PBE predicts that Nb3Ir (#223) has a cell volume per atom of 17 Å^3/atom. When Nb3Ir (Pm-3n) is measured, the volume is 16.92 Å³/atom (diffraction).
PBEsol predicts that GaAl2Bi3 (#156) has a lowest optical phonon frequency at Γ (imaginary shown as negative) of 27.93 cm⁻¹.
rigid-ion Morse (force field) gives CaSrTi2O6 (#25) (remark: doubtful) a cell volume per atom of 12 Å^3/atom.
MACE-MPA-0 (machine-learned potential) gives PbO (Cmce) (remark: doubtful: it includes the strain energy of another functional's geometry) an E_form of -1.2 eV/atom. Experimentally, PbO (phase not stated) has a formation enthalpy of -217.86 kJ/mol (298 K).
vdW-DF-C09 predicts that CdCl2-type CoCl2 (R-3m) (+1.6% uniaxial strain along [11-20]) has a lowest optical phonon frequency at Γ (imaginary shown as negative) of 164.4 cm⁻¹.
r²SCAN gives a nanosheet of Ta3Se2S4 (with the lattice vectors of Mo3Se2S4) an electronic DOS in a window of about ±0.2 eV centered on the Fermi energy of 0.722 states/eV per atom.
SevenNet-l3i5 (machine-learned potential) gives Ti4TaGa4Al (#12) (-1% [001] uniaxial strain) a cell volume per atom of 16 Å^3/atom.
GFN1-xTB (tight binding) predicts that ordered Sn0.125Si0.875 (#8) (+4.5% strain along [100], no Poisson relaxation) (remark: doubtful: the gap is so narrow that the bands may be crossed or inverted) has a calculated E_gap of 0.1 eV.